First-principles data

Within PBEsol+D3, Sr3AlO (space group Pm-3m) is found to have a formation energy per atom of -1.2 eV/atom. Within r²SCAN, the (100) surface of orthorhombic In2AlN2As (space group Imm2, #44) (d_slab = 5.5 Å) is found to have a theoretical E_g (direct) of 0.971 eV. Within MGGAC, the (001) surface of tetragonal AuAl8 (space group I4/mmm, #139) (d_slab = 8.0 Å) is found to have a DOS within ~0.2 eV of E_F of 0.415 states/eV per atom. Within HSE, Ta2O5 (space group Cmmm) is found to have a theoretical widest DOS gap near the Fermi level E_F of 3.660 eV and a theoretical energy of the lowest unoccupied state relative to the highest occupied state of 3.660 eV. When Ta2O5 (Amm2) is measured, the band gap is 4.0 eV (powder, diffuse reflectance). Within optB86b-vdW, the (110) surface of cubic YPdNiIn (space group F-43m, #216) (d_slab = 9.3 Å) (remark: doubtful: it includes the strain energy of another functional's geometry) is found to have a specific surface energy of 1.3 J/m2. Within r²SCAN, MgNiO2 (space group P-6m2) (remark: doubtful: the run may have ended in a false, metastable or unconverged electronic or spin state) is found to have a DOS within ~0.4 eV of E_F of 0.311 states/eV per atom and a spin polarization around the Fermi energy of -86.85 %. Oxygen at the fluorine position (O_F) in cubic NaRhF6 (space group Fm-3m, #225) (dopant: O, 16.7%) was studied in r²SCAN, where its spin polarization around the Fermi energy equals 27.87 %, its M_tot per cell equals 3 μB and its highest spin moment of any atom equals 1.171 μB. Within HSE, hafnium at the tungsten position (Hf_W) in tetragonal TiWCo3Al3 (space group P-4m2, #115) (site fraction 1/4) (remark: doubtful: it includes the strain energy of another functional's geometry) is found to have an energy of substitution of -0.5 eV. The (11-20) surface of rhombohedral Ga2AlBAs4 (space group R3m, #160) (d_slab = 7.7 Å) was studied in BEEF-vdW, where its CBM depth below vacuum equals 4.3 eV. orthorhombic TiV2Mn (space group Immm, #71) was studied in GGA-PBEsol (remark: without LO-TO splitting), where its highest-frequency Γ mode without LO–TO splitting equals 307 cm-1. Within HSE, trigonal TiZrO (space group P3m1, #156) is found to have a B_0 of 187 GPa. Within r2SCAN+rVV10, monoclinic Zr2MoO6 (space group C2/m, #12) (remark: doubtful: it includes the strain energy of another functional's geometry) is found to have a formation energy per atom of -3.2 eV/atom. Within HISS+SOC, the (100) surface of PbB2Se4 (space group I422) (3.7 Å film) is found to have an IP of 6.0 eV. The neutral tungsten vacancy (V_W) in monoclinic NbWS3Se (space group Pm, #6) (36 atoms per supercell) was studied in rVV10, where its DOS within ~0.4 eV of E_F equals 0.547 states/eV per atom. tetragonal Cu10Zn8InSn (space group I4/mmm, #139) was studied in HSE, where its formation energy per atom equals -0.1 eV/atom. Within GGA-PBEsol, a (10-10)-oriented film of AlSiO3 (approximately 8 Å thick, indexed in the ordered unit cell, with S on the outermost O sites) is found to have an IP of 5.7 eV. The neutral arsenic vacancy (V_As) (4-fold site) in tetragonal Sr2Pd4GeAs3 (space group P-4m2, #115) (30 atoms per supercell) was studied in HSE, where its DOS within ~0.4 eV of E_F equals 0.417 states/eV per atom. Within mBEEF, the (100) surface of orthorhombic MgHg4STe4 (space group Imm2, #44) (d_slab = 9.1 Å) is found to have an IP of 5.4 eV. Within r2SCAN+rVV10, iron at the manganese position (Fe_Mn) in rhombohedral CoMnO3 (space group R-3, #148) (site fraction 1/8) (remark: doubtful: it includes the strain energy of another functional's geometry) is found to have an energy of substitution of 1.8 eV. Br substituting for Te (site 2 of 3) in HgZn5Te6 (space group P-4m2) (1 in 12) was studied in HSE, where its theoretical widest DOS gap near the Fermi level E_F equals 1.179 eV and its theoretical energy of the lowest unoccupied state relative to the highest occupied state equals 0.000 eV. A (001)-oriented film of Au2Ag3Zn6 (thickness t ≈ 10 Å (ordered-cell indices)) was studied in GGA-PBEsol, where its workfunction equals 4.6 eV. rhombohedral La2Sc (space group R32, #155) was studied in r2SCAN+SOC, where its DOS within ~0.4 eV of E_F equals 1.498 states/eV per atom. Ru3IrS8 (space group R-3) was studied in revTPSS (remark: doubtful: it includes the strain energy of another functional's geometry), where its formation energy per atom equals -0.5 eV/atom. Within LDA, the (110) surface of tetragonal LaYInGa (space group P4mm, #99) (d_slab = 7.8 Å) (remark: doubtful: it includes the strain energy of another functional's geometry) is found to have a specific surface energy of 1.1 J/m2.